First-principles data

We ran PET-OMat-S (machine-learned potential) on cubic perovskite KNiF3 (space group Pm-3m) (+1.2% uniaxial strain along [110]) and found that its cell volume per atom is 14 Å^3/atom.

We ran GGA-PBEsol on GePd4Si (space group C2/m, monoclinic) and found that its cell volume per atom is 16 Å^3/atom.

When Si5Sn (space group Imm2, orthorhombic) (at 2 GPa) is calculated with DFT-LDA, the cell volume per atom is 21 Å^3/atom.

When AlCuPt2 (space group P4/mmm, tetragonal) (+3% uniaxial strain along [110]) is calculated with GGA-PBEsol, the cell volume per atom is 14 Å^3/atom.

We ran r²SCAN on Ba2BiNbO6 (space group Amm2, orthorhombic) (at 7.5 GPa) (remark: doubtful: the k-mesh, or the interpolation on it, may be too coarse) and found that its cell volume per atom is 15 Å^3/atom.

When VMo3Te2S6 (space group Pm) (+1.6% uniaxial strain along [100]) is calculated with r2SCAN+D3(BJ), the cell volume per atom is 20 Å^3/atom.

We ran r²SCAN on Ti2Mo4Co7 (space group R3m) and found that its cell volume per atom is 12 Å^3/atom.

When alpha-CTa2 is calculated with GGA-PBEsol, the cell volume per atom is 14 Å^3/atom. In the lab, it shows a volume of 13.77 Å³/atom (293 K, diffraction).

We ran MACE-MPA-0 (machine-learned potential) on Co8NbTa2Ti (space group R3m, rhombohedral) (+1.6% uniaxial strain along [0001]) and found that its cell volume per atom is 13 Å^3/atom.

We ran GGA-PBE on HfMoO5 (space group Pm, monoclinic) (at 2.5 GPa) and found that its cell volume per atom is 13 Å^3/atom.

We ran PET-OMat-S (machine-learned potential) on CdHgSe2 (space group P3m1, trigonal) (+0.75% uniaxial strain along [1-100]) and found that its cell volume per atom is 30 Å^3/atom.

When NbP3Ta2 (space group P-3m1, trigonal) is calculated with r²SCAN, the cell volume per atom is 16 Å^3/atom.

We ran GGA-PBE on Ca2N (space group R-3m, rhombohedral) (at 4.5 GPa) and found that its cell volume per atom is 22 Å^3/atom. Measurements on Ca2N (R-3m) at ambient pressure find a volume of 24.02 Å³/atom (298 K, diffraction).

We ran GGA-PBE on AlCuO2 (space group R3m, rhombohedral) (at 4.5 GPa) and found that its cell volume per atom is 10 Å^3/atom. In experiments on AlCuO2 (R-3m) at ambient pressure, the volume is 10.04 Å³/atom (diffraction).

We ran MACE-MPA-0 (machine-learned potential) on GeHfN2 (space group P4/mmm, tetragonal) and found that its cell volume per atom is 12 Å^3/atom.

When CrCuO2 (space group C2/m, monoclinic) (at 5 GPa) is calculated with MACE-MPA-0 (machine-learned potential) (remark: doubtful: it relaxed to a cell whose proportions differ from the given one's by over 8%), the cell volume per atom is 11 Å^3/atom. When CrCuO2 (R-3m) at ambient pressure is measured, the volume is 10.91 Å³/atom (diffraction).